Calculated properties

According to GGA-PBEsol, rhombohedral Hf3Ge3N8 (#166) (-1.5% biaxial strain in the (11-20) plane) has a calculated Eg^dir of 1.591 eV.

According to HSE, Ga6P2AsSb3 (P3m1) has a calculated Eg^dir of 0.189 eV.

According to HSE, tetragonal Al4GaN5 (#87) has a calculated Eg^dir of 5.288 eV.

At the HSE level, rhombohedral Be5STe4 (#160) (+2% biaxial strain in the (10-10) plane) shows a calculated Eg^dir of 2.537 eV, an E_strain of 7.265 meV per atom and an average in-plane stress (tensile positive) of 2.732 GPa.

At the r2SCAN50 level, SiP (P-3m1) shows a calculated Eg^dir of 4.918 eV. Experiment gives SiP (Cmc21) a band gap of 1.71 eV.

At the revPBE0 level, tetragonal Ga5As3Sb2 (#119) (on the lattice of In5As3Sb2) shows a calculated Eg^dir of 0.483 eV. When GaAs0.6Sb0.4 (alloy, F-43m) is measured, the band gap is 0.95 eV (298 K, E0 transition; flash-evaporated films and bulk samples, optical measurement).

According to HSE06@PBE, monoclinic SiO2 (#9) has a calculated Eg^dir of 7.424 eV. Experiment gives SiO2 (P42/mnm) an optical gap of 8.75 eV (single crystal, 290 K, optical absorption threshold).

At the HSE level, tetragonal BeMgSi2As4 (#82) shows a calculated Eg^dir of 1.819 eV.

At the HSE level, cubic MoCdSrBaO6 (#216) (on the lattice of BaSrZnMoO6) shows a calculated Eg^dir of 3.822 eV.

At the HSE12s level, cubic Al6Ca4O13 (#217) shows a calculated Eg^dir of 5.846 eV.

According to evGW@r2SCAN, Sc3In2GaN6 (P3m1) (+3.38% shear strain between [1-100] and [0001]) has a calculated Eg^dir of 2.325 eV.

According to r2SCAN+SOC, orthorhombic CuKS (#62) has a calculated Eg^dir of 1.963 eV.